Relaxed structures from a DFT study of interstitial Mo in Bi2Se3 (R-3m)

They can include metastable forms and reference structures, such as a clean host or a free molecule. Learned potentials proposed many of the starting structures, and made any amorphous part.

A periodic cell (Bi20MoSe30, charge +4, net moment 2 μB), relaxed in DD-RSH-CAM:
51
Lattice="-10.3616 3.5894 0 -4.1447 -4.7858 -9.76 -6.217 -5.9823 9.76" pbc="T T T"
Bi -12.495 -2.463 -7.859
Bi -8.391 -2.297 -7.852
Se -6.01 -3.445 -6.377
Se -12.618 0.144 -6.371
Se -10.38 -3.537 -6.299
Se -14.456 -3.648 -6.247
Mo -4.141 -2.394 -4.884
Se -16.644 -4.752 -3.547
Se -8.329 -4.757 -3.529
Se -12.455 -4.735 -3.521
Se -10.291 -1.273 -3.471
Se -6.026 -1.342 -3.396
Se -14.462 -0.978 -3.427
Bi -18.706 -5.977 -2.019
Bi -10.427 -5.99 -2.015
Bi -14.564 -5.906 -2.016
Bi -6.325 -5.948 -2.035
Bi -8.301 -2.482 -1.873
Bi -12.311 -2.404 -1.934
Bi -10.252 1.099 -1.916
Bi -4.135 -2.385 -1.515
Se -12.496 -7.174 -0.145
Se -8.224 -7.113 -0.132
Se -10.364 -3.595 -0.098
Se -10.384 3.532 -0.092
Se -16.538 -7.213 -0.022
Se -8.322 0.033 0.015
Se -6.275 -3.657 0.124
Se -14.497 -3.585 0.09
Se -12.364 -0.006 0.137
Se -4.114 0.056 0.085
Bi -10.364 -8.384 1.507
Bi -12.549 -4.776 1.927
Bi -16.559 -4.697 1.866
Bi -8.173 -4.821 2.028
Bi -10.296 -1.274 2.008
Bi -1.982 -1.273 1.968
Bi -14.433 -1.19 2.008
Bi -6.154 -1.203 2.011
Se -10.398 -6.202 3.42
Se -6.169 -6.012 3.522
Se -14.569 -5.907 3.464
Se -12.405 -2.445 3.513
Se -8.216 -2.428 3.539
Se -4.094 -2.346 3.533
Se -6.26 -3.637 6.22
Se -10.404 -3.532 6.239
Se -14.48 -3.643 6.292
Se -8.489 -7.325 6.37
Bi -8.372 -4.711 7.784
Bi -12.365 -4.718 7.852

A periodic cell (Bi20MoSe30, charge +3, net moment 3 μB), relaxed in DD-RSH-CAM:
51
Lattice="-10.3616 3.5894 0 -4.1447 -4.7858 -9.76 -6.217 -5.9823 9.76" pbc="T T T"
Bi -8.371 -2.307 -7.855
Bi -12.491 -2.447 -7.849
Se -6.044 -3.467 -6.37
Se -12.581 0.131 -6.352
Se -14.461 -3.641 -6.26
Se -10.372 -3.539 -6.304
Mo -4.142 -2.394 -4.884
Se -16.631 -4.755 -3.532
Se -8.327 -4.766 -3.513
Se -12.442 -4.75 -3.507
Se -10.296 -1.273 -3.456
Se -6.062 -1.328 -3.415
Se -14.465 -1.017 -3.433
Bi -18.692 -5.985 -2.005
Bi -10.415 -5.993 -1.994
Bi -14.553 -5.913 -2.003
Bi -6.314 -5.949 -2.017
Bi -8.289 -2.482 -1.87
Bi -12.332 -2.4 -1.936
Bi -10.272 1.11 -1.913
Bi -4.129 -2.39 -1.555
Se -12.491 -7.175 -0.122
Se -8.22 -7.121 -0.118
Se -10.366 -3.591 -0.082
Se -10.377 3.531 -0.086
Se -16.541 -7.212 -0.02
Se -8.319 0.032 0.013
Se -14.494 -3.589 0.075
Se -6.278 -3.648 0.11
Se -12.37 -0.005 0.113
Se -4.122 0.058 0.078
Bi -10.37 -8.38 1.548
Bi -12.529 -4.781 1.928
Bi -16.57 -4.698 1.863
Bi -8.185 -4.82 2.01
Bi -10.309 -1.267 1.996
Bi -1.986 -1.258 1.957
Bi -14.444 -1.186 1.986
Bi -6.165 -1.196 1.997
Se -10.393 -6.163 3.425
Se -14.564 -5.906 3.448
Se -6.171 -6.003 3.504
Se -12.419 -2.431 3.501
Se -8.228 -2.424 3.523
Se -4.097 -2.351 3.51
Se -6.258 -3.633 6.245
Se -14.488 -3.641 6.296
Se -10.399 -3.538 6.252
Se -8.456 -7.304 6.362
Bi -12.368 -4.732 7.841
Bi -8.37 -4.728 7.795

A periodic cell (Bi20MoSe30, charge +2, net moment 2 μB), relaxed in DD-RSH-CAM:
51
Lattice="-10.3616 3.5894 0 -4.1447 -4.7858 -9.76 -6.217 -5.9823 9.76" pbc="T T T"
Bi -8.352 -2.319 -7.875
Bi -12.479 -2.4 -7.847
Se -14.479 -3.596 -6.292
Se -10.366 -3.539 -6.325
Se -6.152 -3.513 -6.293
Se -12.439 0.082 -6.225
Mo -4.127 -2.376 -4.95
Se -16.629 -4.754 -3.494
Se -12.428 -4.751 -3.49
Se -8.325 -4.767 -3.493
Se -6.133 -1.272 -3.537
Se -10.301 -1.24 -3.476
Se -14.464 -1.04 -3.517
Bi -18.691 -5.967 -1.979
Bi -10.405 -5.972 -1.958
Bi -6.318 -5.95 -1.98
Bi -14.53 -5.916 -1.97
Bi -12.343 -2.364 -1.97
Bi -8.287 -2.442 -1.904
Bi -10.289 1.16 -1.901
Bi -4.142 -2.364 -1.749
Se -12.461 -7.179 -0.077
Se -8.225 -7.109 -0.096
Se -10.369 -3.544 -0.087
Se -16.54 -7.207 -0.032
Se -8.323 0.064 -0.004
Se -4.137 0.054 0.036
Se -14.489 -3.583 0.051
Se -6.263 -3.619 0.068
Se -12.407 0.028 0.059
Bi -10.351 -8.365 1.8
Bi -12.512 -4.763 1.915
Bi -16.575 -4.702 1.867
Bi -14.458 -1.16 1.94
Bi -2.011 -1.222 1.92
Bi -8.196 -4.787 1.959
Bi -10.328 -1.223 1.955
Bi -6.172 -1.176 1.963
Se -14.544 -5.905 3.43
Se -10.388 -6.032 3.498
Se -6.184 -5.972 3.466
Se -12.43 -2.391 3.464
Se -8.246 -2.389 3.474
Se -4.12 -2.346 3.475
Se -8.401 -7.249 6.287
Se -14.498 -3.605 6.306
Se -6.249 -3.601 6.271
Se -10.379 -3.536 6.267
Bi -12.37 -4.738 7.821
Bi -8.352 -4.724 7.816
Se -16.592 -2.419 9.704

A periodic cell (Bi20MoSe30, charge +5, net moment 1 μB), relaxed in DD-RSH-CAM:
51
Lattice="-10.3616 3.5894 0 -4.1447 -4.7858 -9.76 -6.217 -5.9823 9.76" pbc="T T T"
Bi -12.413 -2.611 -7.915
Bi -8.317 -2.435 -7.824
Se -14.461 -3.579 -6.268
Se -10.356 -3.606 -6.272
Se -6.187 -3.542 -6.341
Se -12.452 0.155 -6.219
Se -16.624 -4.805 -3.568
Se -12.447 -4.768 -3.556
Se -8.266 -4.799 -3.579
Se -14.522 -1.19 -3.504
Se -10.331 -1.192 -3.507
Se -6.218 -1.22 -3.473
Bi -6.288 -6.012 -2.054
Bi -14.555 -5.944 -2.077
Bi -12.455 -2.366 -2.072
Bi -18.688 -5.97 -1.971
Bi -10.382 -5.953 -2.014
Bi -8.305 -2.474 -2.023
Bi -4.354 -2.478 -1.798
Bi -10.1 1.085 -1.845
Se -8.28 -7.169 -0.084
Se -16.576 -7.158 -0.032
Se -12.42 -7.145 -0.021
Se -10.33 -3.561 0.008
Se -6.251 -3.622 -0.005
Se -4.152 -0.018 -0.009
Se -14.413 -3.627 0.076
Se -12.528 -0.06 0.093
Se -8.231 0.013 0.095
Bi -10.486 -8.454 1.65
Bi -16.498 -4.877 1.654
Bi -8.357 -4.648 1.695
Bi -12.609 -4.657 1.893
Bi -14.322 -1.052 1.892
Bi -10.333 -1.212 2.025
Bi -6.117 -1.233 2.031
Bi -2.023 -1.174 1.959
Se -14.545 -5.956 3.399
Se -10.161 -6.077 3.537
Se -12.462 -2.37 3.511
Se -8.272 -2.426 3.465
Se -4.055 -2.368 3.543
Se -6.407 -6.037 3.58
Mo -8.26 -7.214 4.341
Se -14.514 -3.663 6.294
Se -10.352 -3.582 6.252
Se -6.266 -3.566 6.277
Se -8.256 -7.231 6.678
Bi -12.339 -4.81 7.802
Bi -8.311 -4.565 7.942
Se -6.229 -5.979 9.743

A periodic cell (Bi20MoSe30), relaxed in DD-RSH-CAM with forces of up to 0.18 eV/Å left:
51
Lattice="-10.3616 3.5894 0 -4.1447 -4.7858 -9.76 -6.217 -5.9823 9.76" pbc="T T T"
Bi -12.463 -2.378 -7.816
Bi -8.316 -2.366 -7.844
Se -14.465 -3.593 -6.268
Se -10.359 -3.576 -6.292
Se -6.171 -3.552 -6.232
Se -12.433 0.105 -6.147
Mo -4.115 -2.387 -4.995
Se -6.079 -1.367 -3.616
Se -14.454 -1.014 -3.581
Se -16.644 -4.765 -3.482
Se -12.439 -4.773 -3.473
Se -8.337 -4.789 -3.467
Se -10.308 -1.264 -3.51
Bi -12.386 -2.322 -2.023
Bi -18.676 -5.998 -1.949
Bi -14.52 -5.957 -1.911
Bi -10.411 -5.978 -1.919
Bi -6.301 -5.978 -1.948
Bi -8.26 -2.432 -1.912
Bi -10.318 1.16 -1.906
Bi -4.151 -2.406 -1.82
Se -12.499 -7.194 -0.069
Se -8.2 -7.115 -0.093
Se -10.341 -3.545 -0.085
Se -10.389 3.528 -0.057
Se -16.532 -7.246 -0.027
Se -14.514 -3.607 0.042
Se -8.333 0.056 -0.008
Se -6.277 -3.648 0.079
Se -12.377 -0.002 0.067
Se -4.131 0.054 0.069
Bi -16.591 -4.757 1.876
Bi -14.464 -1.199 1.917
Bi -10.335 -1.217 1.921
Bi -10.337 -8.354 1.951
Bi -12.474 -4.831 1.967
Bi -8.226 -4.805 1.955
Bi -6.191 -1.19 1.952
Bi -2.006 -1.202 1.958
Se -6.183 -6.002 3.461
Se -14.524 -5.92 3.478
Se -12.414 -2.405 3.465
Se -8.253 -2.413 3.478
Se -4.153 -2.372 3.465
Se -10.388 -6.006 3.59
Se -8.425 -7.29 6.241
Se -14.503 -3.616 6.286
Se -10.392 -3.57 6.267
Se -6.229 -3.625 6.3
Bi -12.386 -4.809 7.792
Bi -8.36 -4.785 7.8

A periodic cell (Bi20MoSe30, net moment 2 μB), relaxed in DD-RSH-CAM:
51
Lattice="-10.3616 3.5894 0 -4.1447 -4.7858 -9.76 -6.217 -5.9823 9.76" pbc="T T T"
Bi -12.463 -2.439 -7.864
Bi -8.343 -2.351 -7.902
Se -14.463 -3.613 -6.308
Se -6.203 -3.55 -6.27
Se -10.366 -3.537 -6.333
Se -12.449 0.073 -6.252
Mo -4.152 -2.389 -4.972
Se -16.6 -4.767 -3.466
Se -12.43 -4.746 -3.464
Se -6.096 -1.326 -3.476
Se -14.468 -1.073 -3.542
Se -8.319 -4.788 -3.439
Se -10.309 -1.236 -3.45
Bi -18.683 -5.985 -1.987
Bi -12.362 -2.358 -1.972
Bi -10.411 -5.989 -1.939
Bi -6.298 -5.975 -1.937
Bi -14.521 -5.932 -1.929
Bi -8.297 -2.452 -1.882
Bi -10.298 1.155 -1.852
Bi -4.16 -2.412 -1.722
Se -12.462 -7.204 -0.071
Se -8.218 -7.149 -0.114
Se -10.361 -3.543 -0.091
Se -16.546 -7.237 -0.039
Se -8.311 0.053 0.003
Se -14.494 -3.604 0.06
Se -6.273 -3.633 0.091
Se -12.4 0.013 0.072
Se -4.124 0.014 0.054
Bi -16.566 -4.737 1.845
Bi -10.318 -8.367 1.867
Bi -12.49 -4.805 1.918
Bi -8.233 -4.809 1.936
Bi -14.462 -1.187 1.936
Bi -10.322 -1.242 1.946
Bi -2 -1.221 1.902
Bi -6.173 -1.203 1.972
Se -6.205 -5.997 3.421
Se -14.53 -5.934 3.41
Se -12.421 -2.432 3.442
Se -4.107 -2.368 3.445
Se -8.262 -2.425 3.458
Se -10.398 -5.992 3.561
Se -8.432 -7.264 6.311
Se -14.496 -3.66 6.324
Se -6.25 -3.611 6.31
Se -10.375 -3.547 6.304
Bi -12.39 -4.751 7.826
Bi -8.352 -4.748 7.843
Se -16.584 -2.414 9.706

A periodic cell (Bi20MoSe30, charge +1, net moment 1 μB), relaxed in DD-RSH-CAM:
51
Lattice="-10.3616 3.5894 0 -4.1447 -4.7858 -9.76 -6.217 -5.9823 9.76" pbc="T T T"
Bi -8.348 -2.315 -7.873
Bi -12.451 -2.408 -7.836
Se -14.472 -3.586 -6.297
Se -10.347 -3.544 -6.313
Se -6.116 -3.504 -6.317
Se -12.486 0.124 -6.235
Mo -4.133 -2.373 -4.945
Se -12.429 -4.753 -3.484
Se -8.319 -4.764 -3.474
Se -16.602 -4.743 -3.485
Se -6.102 -1.33 -3.534
Se -10.298 -1.239 -3.48
Se -14.436 -1.033 -3.533
Bi -18.678 -5.968 -1.992
Bi -10.397 -5.967 -1.953
Bi -14.527 -5.926 -1.961
Bi -6.285 -5.927 -1.979
Bi -12.35 -2.36 -1.986
Bi -8.266 -2.416 -1.896
Bi -10.291 1.163 -1.901
Bi -4.16 -2.395 -1.73
Se -12.458 -7.177 -0.071
Se -8.202 -7.095 -0.117
Se -10.366 -3.543 -0.082
Se -16.541 -7.213 -0.028
Se -14.491 -3.584 0.044
Se -4.15 0.05 0.046
Se -8.321 0.067 -0.01
Se -6.282 -3.626 0.084
Se -12.402 0.028 0.055
Bi -10.318 -8.327 1.774
Bi -12.513 -4.769 1.93
Bi -16.601 -4.731 1.859
Bi -14.472 -1.17 1.933
Bi -10.33 -1.214 1.948
Bi -1.999 -1.215 1.913
Bi -8.23 -4.809 1.956
Bi -6.186 -1.179 1.978
Se -6.193 -5.974 3.446
Se -14.548 -5.896 3.446
Se -10.416 -6.036 3.528
Se -12.431 -2.388 3.456
Se -8.274 -2.402 3.467
Se -4.118 -2.344 3.457
Se -8.427 -7.251 6.294
Se -14.513 -3.598 6.291
Se -10.386 -3.55 6.275
Se -6.251 -3.604 6.289
Bi -12.404 -4.745 7.801
Bi -8.359 -4.731 7.826
Se -16.575 -2.408 9.706

A periodic cell (Bi20MoSe30, charge +1, net moment 3 μB), relaxed in DD-RSH-CAM:
51
Lattice="-10.3616 3.5894 0 -4.1447 -4.7858 -9.76 -6.217 -5.9823 9.76" pbc="T T T"
Bi -12.46 -2.427 -7.884
Bi -8.363 -2.28 -7.894
Se -6.031 -3.442 -6.408
Se -12.582 0.152 -6.365
Se -14.445 -3.597 -6.29
Se -10.352 -3.488 -6.338
Mo -4.133 -2.373 -4.889
Se -16.611 -4.732 -3.508
Se -12.421 -4.708 -3.485
Se -8.284 -4.738 -3.49
Se -10.314 -1.242 -3.461
Se -6.061 -1.306 -3.43
Se -14.444 -0.995 -3.435
Bi -18.689 -5.97 -2.012
Bi -10.404 -5.968 -1.995
Bi -14.55 -5.902 -2.012
Bi -6.284 -5.924 -2.003
Bi -12.331 -2.363 -1.92
Bi -8.279 -2.436 -1.879
Bi -10.274 1.119 -1.882
Bi -4.143 -2.361 -1.549
Se -12.462 -7.147 -0.134
Se -8.199 -7.116 -0.134
Se -10.358 -3.55 -0.085
Se -16.542 -7.192 -0.045
Se -8.32 0.051 0.022
Se -14.497 -3.585 0.061
Se -6.297 -3.616 0.108
Se -12.402 0.007 0.115
Se -4.113 0.074 0.071
Bi -10.356 -8.368 1.513
Bi -12.525 -4.774 1.889
Bi -16.571 -4.702 1.853
Bi -8.214 -4.809 1.978
Bi -14.457 -1.171 1.974
Bi -10.314 -1.237 1.993
Bi -6.175 -1.175 1.994
Bi -1.991 -1.238 1.954
Se -10.411 -6.149 3.403
Se -14.538 -5.898 3.437
Se -6.215 -5.993 3.469
Se -12.441 -2.431 3.465
Se -8.259 -2.415 3.487
Se -4.117 -2.348 3.475
Se -14.51 -3.656 6.317
Se -6.247 -3.598 6.27
Se -10.421 -3.54 6.268
Se -8.457 -7.285 6.379
Bi -8.369 -4.709 7.784
Bi -12.399 -4.717 7.865
Se -6.254 -6.022 9.673

A periodic cell (Bi20MoSe30, charge +5, net moment 1 μB), relaxed in DD-RSH-CAM:
51
Lattice="-10.3616 3.5894 0 -4.1447 -4.7858 -9.76 -6.217 -5.9823 9.76" pbc="T T T"
Bi -12.504 -2.466 -7.859
Bi -8.401 -2.289 -7.845
Se -5.996 -3.426 -6.39
Se -12.632 0.151 -6.373
Se -10.39 -3.526 -6.287
Se -14.458 -3.664 -6.243
Mo -4.156 -2.383 -4.884
Se -16.622 -4.747 -3.558
Se -8.323 -4.758 -3.536
Se -12.458 -4.727 -3.527
Se -10.287 -1.275 -3.48
Se -6.016 -1.348 -3.394
Se -14.47 -0.975 -3.437
Bi -18.696 -5.988 -2.031
Bi -10.424 -5.99 -2.026
Bi -14.552 -5.906 -2.016
Bi -6.317 -5.945 -2.049
Bi -8.303 -2.492 -1.873
Bi -12.301 -2.407 -1.938
Bi -10.239 1.091 -1.921
Bi -4.138 -2.398 -1.509
Se -12.494 -7.191 -0.15
Se -8.23 -7.117 -0.144
Se -10.366 -3.596 -0.111
Se -16.534 -7.219 -0.019
Se -8.328 0.041 0.01
Se -6.269 -3.655 0.14
Se -14.498 -3.586 0.101
Se -12.369 0.011 0.139
Se -4.114 0.042 0.096
Bi -10.353 -8.374 1.496
Bi -12.565 -4.778 1.931
Bi -16.565 -4.691 1.875
Bi -8.172 -4.821 2.035
Bi -10.304 -1.276 2.01
Bi -1.984 -1.275 1.977
Bi -14.436 -1.196 2.019
Bi -6.161 -1.189 2.02
Se -10.395 -6.204 3.425
Se -6.176 -6.011 3.533
Se -14.575 -5.904 3.478
Se -12.398 -2.455 3.518
Se -8.234 -2.43 3.549
Se -4.102 -2.338 3.538
Se -6.251 -3.647 6.21
Se -10.401 -3.52 6.237
Se -14.465 -3.654 6.281
Se -8.508 -7.342 6.378
Bi -8.368 -4.712 7.774
Bi -12.355 -4.71 7.859
Se -16.594 -2.433 9.659
